DFT results

Ba3PtO4 (barium platinum oxide) (space group #139) by r²SCAN+rVV10 -> net magnetic moment 0.0 μB per atom
Fe4O5 (iron oxide) (space group #63) by r²SCAN+U -> largest atomic moment 3.96 μB, magnetisation 0.00 T, lead of parallel spins over the best other order -86 meV per magnetic atom
RuSb (ruthenium antimonide) (space group #62) by PBEsol -> theoretical band gap 0.0 eV [experimental value: band gap = 0 eV (a metal, no gap)]
AuBe5-type Cu5Lu by r2SCAN -> energy of the cheapest swap of two unlike atoms 2.03 eV
(221) intermetallic Zr7Pt10 surface (space group #64) by r2SCAN -> surface energy 1.9 J/m²
BaCu2GeS4 (space group P3121), (0001) surface by r2SCAN -> surface energy 0.6 J/m²
ThAu2In (space group Fm-3m), (211) surface by r²SCAN+rVV10 -> work function 3.8 eV
(118) ordered ZnTe0.2Se0.8 surface (space group #119) by r²SCAN+rVV10 -> surface energy 0.6 J/m²
Cu3PSe2S2 (space group Pmn21) by r2SCAN -> bulk modulus 79 GPa
O4Sb2Sr (space group #12) by HSE06 -> theoretical least direct gap 4.23 eV
intermetallic MoRh6Sn (space group #123) by r2SCAN -> bulk modulus 251 GPa
GdCuGe (gadolinium copper germanide) (space group #194) by r2SCAN -> formation energy -0.7 eV per atom
intermetallic Ho3Cu2Ga3 (space group #63) by r2SCAN -> shear modulus 50 GPa, Young's modulus 125 GPa
CdMg2S2Se (space group #36), K_{Cd} by the study of a defect (r²SCAN+rVV10, against HSE06's band edges, with one trapped carrier's self-interaction removed) -> defect's formation energy in mid-gap, under the growth that favours it 1.35 eV
CrNi9Ge2 (chromium nickel germanide) (space group #123) by r2SCAN (remark: the magnetic order is undecided) -> net magnetic moment 0.2 μB per atom
xenotime YPO4 (space group I41/amd) by r2SCAN -> shear modulus 65 GPa, Young's modulus 171 GPa
Ag2HfS3 (silver hafnium sulfide) (space group #64) by a fit to the RPA's screening (on r²SCAN's bands) -> inverse range of the screening 1.33 Å⁻¹
ZnCoFe4O8 (zinc cobalt iron oxide) (space group #216) by r2SCAN (remark: the magnetic order is undecided) -> largest atomic moment 3.90 μB, magnetisation 0.00 T, lead of parallel spins over the best other order -85 meV per magnetic atom [experimental value: Co0.5Zn0.5Fe2O4 (alloy, Fd-3m): saturation moment per atom = 0.8286 μB (nanostructure, 4 K, VSM to 10 T)]
intermetallic PdCu6 (space group #166) by r2SCAN -> density 9.63 g/cm³, energy above competing phases 44 meV/atom, cohesive energy 3.93 eV/atom, states at Fermi level 0.29 per eV per atom
Al4As3CdPSe (space group #160) by DD-r²SCANH with spin-orbit coupling -> theoretical band gap 2.3 eV
C49 Si2Zr by r2SCAN -> density 4.87 g/cm³, energy above competing phases -2 meV/atom, cohesive energy 5.66 eV/atom, states at Fermi level 0.21 per eV per atom [experimental value: density = 4.88 g/cm³ (orthorhombic, theoretical density)]
(112) intermetallic Ta5Ru6Rh surface (space group #71) by PBEsol -> work function 4.4 eV
Rb4MgF6 (rubidium magnesium fluoride) (space group #167) by HSE06 -> theoretical band gap 7.8 eV
As4Ga4HgS (space group #160) by r2SCAN -> density 5.78 g/cm³, energy above competing phases 12 meV/atom, cohesive energy 3.04 eV/atom